r2SCAN predicts that Cd5Se2Te3(100) surface [Imm2] (t_film = 4.5 Å) has an IP of 5.8 eV. r²SCAN+SOC predicts that the (001) surface of WPt2 [Cmcm] (9.0 Å film) has a workfunction of 5.4 eV. PET-OMat-S (machine-learned potential) predicts that PtAgCu2 [P4/mmm] has an elastic constant C44 of 76.37 GPa, a VRH Poisson's ratio of 0.338, an aggregate compressional wave velocity VP of 4.103 km s⁻¹, an isotropic aggregate VS of 2.029 km s⁻¹ and a θD from elastic constants of 279.8 K. vdW-DF-cx gives hexagonal WSi2 a computed ε(lowest unoccupied) − ε(highest occupied) of 0.024 eV. r2SCAN gives a Zr_La center (site 3 of 5) in La12In3Ga [P4/mmm] (site fraction 1/24) a unit-cell edge length a of 4.987 Å, a lattice constant c of 20.25 Å, an average of the 12 shortest interatomic distances from the doping site of 3.445 Å and an atomic volume change ΔΩ/Ω0 of -1.590 %. r²SCAN-L predicts that a neutral Pb vacancy (site 2 of 3) in Pb5SnTe6 [P2/m] (24-atom cell, from the pure elements) (remark: doubtful: it includes the strain energy of another functional's geometry) has an E_form of 2.0 eV. HSE06 gives a P_Al[0] center (site 3 of 6) in Al3P2As [Pm] (48-atom supercell, elemental reference states) (remark: doubtful: it includes the strain energy of another functional's geometry) an E_form of 3.6 eV. PBEsol+DMFT predicts that Pb2FeTaO6 [Amm2] (remark: not the ground state) has a maximum PM-phase persistent d-shell moment of 4.676 Bohr magnetons and a maximum equal-time d-shell moment of 4.706 Bohr magnetons. PBEsol gives a Ti_Hf center in a sheet of HfS2 (25% Ti doping) a computed widest gap in the density of states around EF of 0.599 eV and a computed ε(lowest unoccupied) − ε(highest occupied) of 0.599 eV. PBEsol gives Pd5Se4(010) surface [P21/c] (t_film = 4.6 Å) an avg. NN distance rNN of 2.407 Å, a height difference between the highest and lowest nuclei in the film of 3.865 Å and a shortest interatomic contact of 2.395 Å. HSE06 gives InGaWO6(100) surface [P-421m] (t_film = 9.4 Å) an E_surf of 0.9 J/m². r²SCAN+D3(BJ) predicts that Bi substituting for Sn in Hf2ZrSnSe8 [P3m1] (1 in 4) (remark: doubtful: the moment doesn't fit the electron count, so bands are partly filled on this k-mesh) has a net spin magnetization integrated over the cell of 0.556 Bohr magnetons and a largest atomic spin magnetic moment of 0.058 Bohr magnetons. BLYP+D3(BJ) predicts that Ca4BiTe2Br [Cccm] (remark: doubtful: it includes the strain energy of another functional's geometry) has an enthalpy of formation of -1.8 eV per atom. LAK gives Si substituting for Be in wurtzite BeO [P63mc] (1 in 24) (remark: doubtful: it includes the strain energy of another functional's geometry) a ΔE_sub of 7.9 eV. r2SCAN predicts that a Mg_Na center in NaAgF6 [R-3] (site fraction 1/4) has a net spin magnetization integrated over the cell of 1 Bohr magnetons and a largest atomic spin magnetic moment of 0.145 Bohr magnetons. HSE06 predicts that Ca2CdSb2 [Pnma] has an atomic volume of 30 A^3/atom. Measurements on it find a volume of 29.25 Å³/atom (120 K, diffraction). HISS predicts that Hf3Co2Ga4 [P3] has a near-Fermi-level density of states (DOS, window half-width ≈ 0.4 eV) of 0.316 states/eV per atom. r2SCAN predicts that a neutral Ge interstitial in NaGeBiTe3 [P3m1] (24-atom cell) has a computed widest gap in the density of states around EF of 0.392 eV and a computed ε(lowest unoccupied) − ε(highest occupied) of 0.000 eV. PBEsol predicts that Pt6GaGe [I-42m] has a near-Fermi-level density of states (DOS, window half-width ≈ 0.4 eV) of 0.467 states/eV per atom. r2SCAN predicts that Sc5Ti3N8 [R-3m] has a unit-cell edge length a of 6.193 Å and a lattice constant c of 15.23 Å. r2SCAN gives Fe2Al(110) surface [I41/amd] (t_film = 5.0 Å) an E_surf of 2.2 J/m². HSE06 predicts that a neutral Sn vacancy (next to 1 Au and 1 Sn) in Sr3AuSn3 [P-1] (28-atom cell) has a near-Fermi-level density of states (DOS, window half-width ≈ 0.4 eV) of 0.254 states/eV per atom. r2SCAN predicts that a La_Sr center in SrCa2Ga2 [I4/mmm] (site fraction 1/5) has a ΔE_sub of -0.1 eV. r2SCAN predicts that a Ni_W center in triclinic CuWO4 [P-1] (site fraction 1/4) (remark: not the ground state) has a unit-cell edge length a of 4.564 Å, a unit-cell parameter b of 4.866 Å, a lattice constant c of 5.676 Å, an average of the 6 shortest interatomic distances from the doping site of 1.896 Å and an atomic volume change ΔΩ/Ω0 of -6.109 %.